ordered AlSe0.5S0.5, free-standing 2D crystal
functional: GGA-PBEsol
average nearest-neighbor distance: 2.383 Å
thickness d from the bottommost to the topmost atom: 4.841 Å
a-axis length: 3.632 Å
Al-site bond length averaged over the 4 nearest neighbours: 2.433 Å

ordered Cd0.5Zn0.5Te (space group P3m1, No. 156), -3% uniaxial strain along [11-20]
functional: GGA-PBE
mean transverse strain ε_trans: 0.859 %

Mg2Zn3O5 (space group R3m)
functional: LDA
remark: doubtful: it includes the strain energy of another functional's geometry
ΔE_f: -2.17 eV/atom

NaNbO3 (space group R3m, No. 160)
functional: GW (G₀W₀@PBE)
calculated direct gap E_g,dir: 4.653 eV
measured: NaNbO3 (Pbcm): smallest direct gap = 4.45 eV (295 K, spectroscopic ellipsometry)

ordered W0.5Mo0.5Se0.5S0.5Te (space group P3m1, No. 156), +4.5% biaxial strain in the (0001) plane
functional: rev-vdW-DF2
strain along the (0001) plane normal: -2.065 %

LaLuY2O6 (space group Pm, No. 6), -3% uniaxial strain along [010], other dimensions held
functional: r²SCAN
remark: doubtful
directionally averaged hole effective mass (harmonic mean): 1.163 mₑ

MgAl2O4 (space group R3m)
functional: revPBE
CBM effective mass: 0.38 mₑ

ZrHf2SSe5 (space group P3m1, No. 156), +1% uniaxial strain along [0001]
functional: r2SCAN+rVV10
E(ε) − E(0): 0.261 meV atom⁻¹
uniaxial normal stress (compression negative): 0.329 GPa